Relaxed structures from a DFT study of InSb (F-43m) with Pb on 3.12% of the In sites (4.5×10²⁰ cm⁻³); periodic array of neutral dopants, at the undoped r2SCAN+rVV10 lattice

They can include metastable forms, forms that only their symmetry keeps from distorting, and reference structures, such as a clean host or a free molecule. Many lattices were held, and may come from another functional.

A doped cell (31 In, 1 Pb and 32 Sb atoms), relaxed in r2SCAN on the undoped crystal's lattice:
64
Lattice="13.0415 0 0 0 13.0415 0 0 0 13.0415" pbc="T T T"
Pb 0 0 0
In 6.521 0 0
In 9.758 3.284 0.007
In 0 6.521 0
In 6.521 6.521 0
In 3.284 9.758 0.007
Sb 8.149 1.63 1.63
Sb 4.901 4.901 1.636
Sb 11.411 4.893 1.63
Sb 1.63 8.149 1.63
Sb 8.14 8.14 1.636
Sb 4.893 11.411 1.63
Sb 1.704 1.704 1.704
Sb 11.338 11.338 1.704
In 9.758 0.007 3.284
In 6.521 3.262 3.262
In 13.035 3.284 3.284
In 3.262 6.521 3.262
In 9.78 6.521 3.262
In 0.007 9.758 3.284
In 6.521 9.78 3.262
In 3.284 13.035 3.284
Sb 4.901 1.636 4.901
Sb 11.411 1.63 4.893
Sb 1.636 4.901 4.901
Sb 8.151 4.89 4.89
Sb 11.405 8.14 4.901
Sb 4.89 8.151 4.89
Sb 1.63 11.411 4.893
Sb 8.14 11.405 4.901
In 0 0 6.521
In 6.521 0 6.521
In 3.262 3.262 6.521
In 9.78 3.262 6.521
In 0 6.521 6.521
In 6.521 6.521 6.521
In 3.262 9.78 6.521
In 9.78 9.78 6.521
Sb 1.63 1.63 8.149
Sb 8.14 1.636 8.14
Sb 11.405 4.901 8.14
Sb 1.636 8.14 8.14
Sb 4.901 11.405 8.14
Sb 11.411 11.411 8.149
Sb 4.89 4.89 8.151
Sb 8.151 8.151 8.151
In 3.284 0.007 9.758
In 0.007 3.284 9.758
In 6.521 3.262 9.78
In 3.262 6.521 9.78
In 9.78 6.521 9.78
In 6.521 9.78 9.78
In 13.035 9.758 9.758
In 9.758 13.035 9.758
Sb 11.338 1.704 11.338
Sb 1.704 11.338 11.338
Sb 4.893 1.63 11.411
Sb 1.63 4.893 11.411
Sb 8.14 4.901 11.405
Sb 4.901 8.14 11.405
Sb 11.411 8.149 11.411
Sb 8.149 11.411 11.411
In 3.284 3.284 13.035
In 9.758 9.758 13.035
